Compound; Symmetry; Case; Functional; Remark; Result; experiment
orthorhombic ordered Si0.25Ge0.75C; Amm2; -; HSE; -; "mh* (harmonic average over directions) 0.836 m_0; SiC–GeC mixing energy (P42/mnm endmembers as reference) 9.747 meV atom⁻¹"; -
B3 aluminum antimonide; -; -; HSE; -; "polycrystalline longitudinal sound velocity 4.875 km s⁻¹; aggregate shear-wave velocity VS 2.790 km s⁻¹; ΘD (elastic) 299.2 K"; longitudinal speed of sound = 4.91 km/s, transverse speed of sound = 2.84 km/s, Debye temperature = 292 K
trigonal FeO8RbS2; P-3; v_O^0 center (2-fold site), 36-atom cell; GGA-PBEsol; not the ground state; "net spin magnetic moment per cell 15 Bohr magnetons; largest local spin magnetic moment μ_spin 3.893 Bohr magnetons"; -
cubic YB6 (yttrium hexaboride); Pm-3m; Te_B center, 1 in 24; optB88-vdW; -; DOS near EF (about ±0.4 eV) 0.159 states/eV per atom; -
orthorhombic CrN3Zr2 (001) surface; Immm; 9.3 Å film; optPBE-vdW; doubtful: it includes the strain energy of another functional's geometry; surface energy 2.67 J m⁻²; -
Ag2ZnZrSe4; Fmm2; -; HSE; -; computed VBM–CBM gap 1.85 eV; -
Hf3S4Se2; P31m; sheet, 4 layers; r2SCAN+D3(BJ); -; computed Eg (direct) 1.784 eV; -
Pd6YZn5; -; (010) film, about 12 Å thick ({110} on the underlying tetragonal axes), with Ni for the outermost Pd; HSE; -; work function φ 4.15 eV; -
cubic ceria (110) surface; -; 9.5 Å film; HISS; -; computed VBM–CBM gap 3.78 eV; bulk CeO2 (fluorite, Fm-3m): band gap = 3.2 eV (single crystal, UV-visible absorption)
rhombohedral ordered In0.2Ga0.2Al0.6P (11-20) surface; R3m; 7.8 Å film; DFT-LDA; -; EA 4.25 eV; -
tetragonal AlCo6Ti; P4/mmm; v_Co^0 center (next to 4 Al and 8 Co), 32-atom cell; GGA-PBEsol; -; "DOS near EF (about ±0.4 eV) 1.261 states/eV per atom; near-EF spin polarization -60.06 %; net spin magnetic moment per cell 24.02 Bohr magnetons; largest local spin magnetic moment μ_spin 1.504 Bohr magnetons"; -
monoclinic ordered Ge0.75Si0.25 (010) surface; P21/m; 11.8 Å film, hydrogen-capped; LAK; -; computed VBM–CBM gap 1.45 eV; -
monoclinic KLiTe2Zn (100) surface; C2/m; 18.0 Å film; GGA-PBEsol; -; EA 2.67 eV; -
A15 Mo3Al; Pm-3n; In substituting for Al, 1 in 8; rVV10; doubtful: it includes the strain energy of another functional's geometry; energy of substitution 1.81 eV; -
tetragonal Ga2LiSc2; P4/mbm; -; WC; doubtful: it includes the strain energy of another functional's geometry; formation energy from the elements -0.46 eV per atom; -
tetragonal CaIr2Sn2; P4/nmm; Ir_Sn^0 center (4-fold site), 30-atom cell, from the pure elements; DFT-LDA; doubtful: it includes the strain energy of another functional's geometry; E_f 1.51 eV; -